Eu3Sb5O12 (I-43m): theory against experiment

Volume
- expt.: 16.80 Å³/atom (diffraction)
- calculated, r2SCAN: 16.22 Å³/atom
- calculated, PBEsol: 15.9 Å³/atom
- calculated, MACE-MPA-0 (machine-learned potential): 16.61 Å³/atom

Lattice constant a
- expt.: 11.036 Å (diffraction)
- calculated, PBEsol: 10.84 Å